{"compound": "Al4As3P", "space_group": "P-43m", "method": "WC", "computed VBM–CBM gap [eV]": 1.28}
{"compound": "HgSSeZn", "space_group": "No. 156", "system": "(112̄0)-oriented surface, d_slab = 6.2 Å", "method": "hybrid DFT (HSE06)", "computed VBM–CBM gap [eV]": 2.51}
{"compound": "Sb2Se3", "system": "sheet", "method": "HSE06@PBE", "computed VBM–CBM gap [eV]": 1.26}
{"compound": "ZrSi2-type HfSi₂", "system": "(001)-oriented surface, d_slab = 5.5 Å", "method": "DFT (PBE)", "computed VBM–CBM gap [eV]": 0.00, "measured": "bulk HfSi2 (Cmcm): band gap 0 eV (metallic, no gap)"}
{"compound": "AsSSe₂Tl₃", "space_group": "No. 8", "system": "(010)-oriented surface, d_slab = 9.6 Å", "method": "WC", "computed VBM–CBM gap [eV]": 1.28}
{"compound": "B4 OZn", "system": "(101̄0)-oriented surface, d_slab = 8.4 Å", "method": "HSE06@PBE", "computed VBM–CBM gap [eV]": 2.69, "measured": "bulk OZn (hexagonal, P63mc): band gap 3.35 eV"}
{"compound": "CaCuP", "space_group": "No. 194", "system": "(112̄0)-oriented surface, d_slab = 6.1 Å", "method": "DFT (r2SCAN)", "computed VBM–CBM gap [eV]": 0.75, "measured": "CaCuP (hexagonal, planar Cu-P sheets, P63/mmc): band gap 0.9 eV (film, optical transmission and reflection)"}
{"compound": "orthorhombic Cu₂GeSe₃", "system": "(100)-oriented surface, d_slab = 4.0 Å", "method": "DFT (PBEsol)", "computed VBM–CBM gap [eV]": 0.52, "measured": "bulk Cu2GeSe3 (Imm2): band gap 0.8 eV (thermal gap)"}
{"compound": "HfO₃Zn", "space_group": "No. 161", "method": "WC", "computed VBM–CBM gap [eV]": 3.52}
{"compound": "O₂Si", "space_group": "No. 9", "system": "(010)-oriented surface, d_slab = 8.7 Å", "method": "DFT (LDA)", "computed VBM–CBM gap [eV]": 1.62, "measured": "bulk O2Si (phase not stated): band gap 9.0 eV (300 K)"}
{"compound": "skippenite (Bi₂Se₂Te)", "system": "sheet, 2 monolayers", "method": "PBE+D3(BJ)", "computed VBM–CBM gap [eV]": 0.71, "measured": "bulk Bi2Se2Te (alloy, R-3m): band gap 0.25 eV (ARPES at 10-80 K)"}
{"compound": "HfO₄Si", "space_group": "No. 216", "system": "(110)-oriented surface, d_slab = 8.7 Å", "method": "PBE0@PBE", "computed VBM–CBM gap [eV]": 3.23, "measured": "bulk HfO4Si (amorphous): band gap 6.0 eV"}
{"compound": "BiO₃Ru", "space_group": "No. 161", "method": "HSEsol", "computed VBM–CBM gap [eV]": 0.00}
{"compound": "BiS₂", "space_group": "No. 12", "system": "(001)-oriented surface, d_slab = 4.4 Å", "method": "PW91", "computed VBM–CBM gap [eV]": 1.40, "measured": "bulk BiS2 (C2/m): optical gap 1.1 eV (at an unstated temperature, by UV-Vis-NIR spectroscopy)"}
{"compound": "Al₅P₃Sb₂", "space_group": "No. 119", "system": "(100)-oriented surface, d_slab = 6.1 Å", "method": "HSE06+D3(BJ)", "computed VBM–CBM gap [eV]": 0.00}
{"compound": "AlGaLi₂O₄", "space_group": "No. 12", "system": "(010)-oriented surface, d_slab = 7.2 Å", "method": "HSE06@PBE", "computed VBM–CBM gap [eV]": 4.23}
{"compound": "AuSe₂Y", "space_group": "No. 156", "method": "DFT (r2SCAN)", "remark": "doubtful: the gap is so narrow that the bands may be crossed or inverted", "computed VBM–CBM gap [eV]": 0.11}
{"compound": "KLi₂PS₄", "space_group": "No. 121", "system": "(100)-oriented surface, d_slab = 9.8 Å", "method": "GLLB-SC", "computed VBM–CBM gap [eV]": 4.66}
{"compound": "MoWTe4", "space_group": "C2/m", "system": "sheet, 2 layers", "method": "rev-vdW-DF2", "computed VBM–CBM gap [eV]": 0.99}
{"compound": "Mo₂Si₆W", "space_group": "No. 21", "system": "(001)-oriented surface, d_slab = 6.6 Å", "method": "hybrid DFT (HSE06)", "computed VBM–CBM gap [eV]": 0.00}
{"compound": "fluorite O₂Pa", "method": "hybrid DFT (HSE06)", "computed VBM–CBM gap [eV]": 0.00}
{"compound": "O₂Sn", "space_group": "No. 137", "method": "HSEsol", "computed VBM–CBM gap [eV]": 2.10, "measured": "O2Sn (P42/mnm): band gap 3.6 eV (n-type)"}
{"compound": "Be₃CdS₃Se", "space_group": "No. 160", "system": "(112̄0)-oriented surface, d_slab = 7.2 Å", "method": "HSE03", "computed VBM–CBM gap [eV]": 3.05}
{"compound": "S₃SeTeZn₅", "space_group": "No. 44", "method": "HSEsol", "computed VBM–CBM gap [eV]": 1.99}
{"compound": "Al₃AsSb₂", "space_group": "No. 156", "method": "hybrid DFT (HSE06)", "computed VBM–CBM gap [eV]": 1.02}
{"compound": "Cu2ZrP2", "space_group": "P-3m1", "system": "(0001) surface, 12.2 Å film", "method": "DFT (LDA)", "computed VBM–CBM gap [eV]": 0.00}
{"compound": "InS", "space_group": "No. 160", "system": "sheet, 1L", "method": "HSE06@PBE", "computed VBM–CBM gap [eV]": 2.67, "measured": "bulk InS (β, orthorhombic, Pnnm): band gap 2.07 eV (indirect)"}
{"compound": "zinc-blende SiGe", "space_group": "F-43m", "method": "DFT (PBEsol)", "computed VBM–CBM gap [eV]": 0.46, "measured": "Si0.5Ge0.5 (alloy, amorphous): optical gap 1.43 eV (film, hydrogenated a-Si,Ge:H, about 50 at.% Ge, magnetron sputtered, Tauc plot)"}
{"compound": "HgTe₆Zn₅", "space_group": "No. 8", "system": "(010)-oriented surface, d_slab = 19.5 Å", "method": "HSE06@PBE", "computed VBM–CBM gap [eV]": 1.88}
{"compound": "B20 CoSi", "space_group": "P213", "system": "(001) surface, 13.3 Å film", "method": "DFT (PBE)", "computed VBM–CBM gap [eV]": 0.00}
{"compound": "Al₂CuRu", "space_group": "No. 67", "method": "DFT (LDA)", "computed VBM–CBM gap [eV]": 0.00}
{"compound": "3C-CSi", "space_group": "No. 216", "method": "DFT (LDA)", "computed VBM–CBM gap [eV]": 1.29, "measured": "band gap 2.4 eV (beta)"}